## rock-salt PbSe (space group Fm-3m), +1.5% biaxial strain in the (001) plane
GGA-PBEsol results
V/N: 29.2 Å³ per atom
measured: unstrained PbSe (Fm-3m): volume = 28.45 Å³/atom (120 K, diffraction)

## NbSiC2 (space group P3m1)
rev-vdW-DF2 results
V/N: 12.4 Å³ per atom

## Ru2Pt (space group P-3m1)
GGA-PBE results
V/N: 14.5 Å³ per atom

## SrCa3S4 (space group Pm-3m)
GGA-PBEsol results
V/N: 23.6 Å³ per atom

## BaMg2Sb2 (space group P-3m1)
PET-OMat-S (machine-learned potential) results
V/N: 33.1 Å³ per atom
measured: volume = 31.92 Å³/atom (diffraction)

## GaAlP2 (space group P3m1), uniaxial [0001] strain of -1%
GFN1-xTB (tight binding) results
V/N: 21.8 Å³ per atom

## C15 LaNi2 (space group Fd-3m)
r²SCAN results
V/N: 16.3 Å³ per atom
measured: volume = 16.80 Å³/atom (diffraction)

## layered lithium cobalt oxide, +0.75% biaxial strain parallel to (0001)
RPBE results
V/N: 8.6 Å³ per atom
measured: unstrained LiCoO2 (R-3m): volume = 8.06 Å³/atom (diffraction)

## gamma titanium aluminide, at 5 GPa
MACE-MPA-0 (machine-learned potential) results
V/N: 15.6 Å³ per atom

## cubic cadmium fluoride
WC results
V/N: 13.1 Å³ per atom
measured: volume = 13.03 Å³/atom (diffraction)

## galena (lead sulfide), +1.5% biaxial strain parallel to (111)
GGA-PBEsol results
V/N: 26.0 Å³ per atom
measured: unstrained PbS (Fm-3m): volume = 25.98 Å³/atom (200 K, diffraction)

## Cu (space group Fm-3m), at 8 GPa
EAM (force field) results
V/N: 11.2 Å³ per atom
measured: Cu (Fm-3m) at ambient pressure: volume = 11.81 Å³/atom (diffraction)

## SiSn (space group Imm2)
GGA-PBEsol results
V/N: 28.3 Å³ per atom

## rhombohedral antimony (space group R-3m), at 0.5 GPa
PBE+SOC results
V/N: 31.7 Å³ per atom
measured: Sb (R-3m) at ambient pressure: volume = 29.96 Å³/atom (4 K, diffraction)

## rock-salt SrTe (space group Fm-3m), -1.2% biaxial strain in the (110) plane
SevenNet-0 (machine-learned potential) results
V/N: 37.6 Å³ per atom

## CdSe (cadmium selenide) (space group P63/mmc)
PET-MAD-S 1.6 (machine-learned potential) results
V/N: 23.2 Å³ per atom
measured: CdSe (P63mc): volume = 28.05 Å³/atom (diffraction)